First-principles data

When Li2FeCoO4 (I-4m2) is calculated with PBEsol, the N(E) within ~0.2 eV of EF is 0.625 states/eV per atom, the spin polarisation in the vicinity of the Fermi level is -53.48 % and the energy difference ΔE with respect to the C2/m phase is 25.47 meV/atom. When Y₃Sc₂GaN₆ (P3m1, no. 156) (ε_biax = +1.6% in the (112̄0) plane, all other strains zero) is calculated with PBEsol, the mean distance to the closest neighbouring atom is 2.310 Å, the shortest N nearest-neighbour distance is 2.207 Å and the longest N–X distance (X = first-shell neighbor) is 2.422 Å. When Ni2InGaO5 (P63/mmc) is calculated with PBE+U, the largest local magnetic moment (spin contribution) is 1.690 Bohr magnetons. When 6H-SiC (P63mc) (started as P63mc) is calculated with rev-vdW-DF2, the ρ_calc is 3.187 g/cm³, the mean distance to the closest neighbouring atom is 1.892 Å, the lattice parameter a is 3.090 Å, the c-axis length is 15.16 Å and the minimum nearest-neighbour distance for Si is 1.891 Å. In the lab, SiC (P63mc) shows a density of 3216 kg/m³ (α (mainly 6H), ceramic, hot-pressed, Al-based sintering aid) and a = 3.073, c = 15.08 Å (α, hexagonal). When CaIn₂Si₂ (P4mm, no. 99) (uniaxially strained by +1.5% along [001], zero transverse strain) is calculated with PBE+D3(BJ), the N(E) within ~0.2 eV of EF is 0.168 states/eV per atom, the E_strain is 1.150 meV/atom and the uniaxial stress σ (positive in tension) is 0.881 GPa. When Na₂SnPbI₆ (P4/mmm, no. 123) is calculated with PBE+D3(BJ) (remark: doubtful: it includes the strain energy of another functional's geometry), the formation energy per atom is -0.89 eV/atom. When Cs3RbCl4 (Cmmm) (+2% biaxial strain in the (001) plane) is calculated with LDA, the computed smallest direct gap is 4.333 eV. We ran SCAN on ordered MgS₀.₅Se₀.₂₅Te₀.₂₅ (P3m1, no. 156) and found that its me* is 0.25 m_e. We ran PBEsol on ordered Cd₀.₈₇₅Hg₀.₁₂₅Se₀.₇₅Te₀.₂₅ (Amm2, no. 38) and found that its formation energy per atom is -0.47 eV/atom. When gamma-TiH (P4₂/mmc, no. 131) ((001) in-plane biaxial strain of +1.2%) is calculated with MACE-MPA-0 (machine-learned potential), the min. optical phonon freq. at Γ (imag. as negative) is 162.0 cm^-1. We ran PBE on RbKHgO₂ (I4mm, no. 107) (under uniaxial strain of +1.2% in the [001] direction) and found that its lattice parameter a is 4.111 Å, its c-axis length is 14.46 Å, its ρ_calc is 4.855 g/cm³, its mean distance to the closest neighbouring atom is 2.321 Å, its shortest O nearest-neighbour distance is 2.006 Å and its longest O–X distance (X = first-shell neighbor) is 2.006 Å. When In₃Ni₂ (P3̄m1, no. 164) is calculated with PBE, the ρ_calc is 8.393 g/cm³, the mean distance to the closest neighbouring atom is 2.656 Å, the lattice parameter a is 4.438 Å, the c-axis length is 5.357 Å and the average first-shell bond length around the In site is 2.882 Å. In the lab, it shows a = 4.39 Å (experimental value quoted from a crystallographic compilation). When ordered Si₀.₅Ge₀.₅ (Pmma, no. 51) (under uniaxial strain of +3.6% in the [001] direction) is calculated with HSE06 (remark: doubtful: it includes the strain energy of another functional's geometry), the E_strain is 18.58 meV/atom. We ran MACE-MPA-0 (machine-learned potential) on GeBiSbTe4 (I-4m2) and found that its formation energy per atom is -0.08 eV/atom. When W₂O₃Te₃ (Cmm2, no. 35) (at p = 4 GPa) is calculated with PBEsol (remark: doubtful), the N(E) within ~0.2 eV of EF is 0.135 states/eV per atom. We ran SCAN on Mg₂YCAs (P4mm, no. 99) and found that its N(E) within ~0.2 eV of EF is 0.066 states/eV per atom. When Pb₂O₃ (Cmcm, no. 63) is calculated with r2SCAN+rVV10, the computed smallest direct gap is 1.226 eV. We ran PBE+D3(BJ) on TaWSe₄ (P3̄m1, no. 164) (under uniaxial strain of +1.6% in the [11̄00] direction) and found that its average strain perpendicular to the loading direction is -0.279 %. When γ-TiCu (P4/nmm) (at 4 GPa) is calculated with PBE, the min. optical phonon freq. at Γ (imag. as negative) is 181.3 cm^-1. When AlB₅N₆ (P6̄m2, no. 187) is calculated with HSE06, the computed band gap Eg is 4.02 eV. When LaYTa₂S₈ (Cm, no. 8) is calculated with r2SCAN+rVV10, the formation energy per atom is -1.59 eV/atom. When CdIn₂GeO₆ (P6̄m2, no. 187) is calculated with PBE+D3(BJ), the computed band gap Eg is 0.00 eV. When TlSe-type KInS2 (I4/mcm) is calculated with WC, the volume per atom is 24.9 A^3/atom. As measured, KInS2 (C2/c) has a volume of 27.91 Å³/atom (diffraction). We ran PET-MAD-S 1.6 (machine-learned potential) on Ca2SSe (P-6m2) (remark: without LO-TO splitting) and found that its maximum zone-center phonon frequency (no LO-TO splitting) is 230 cm^-1.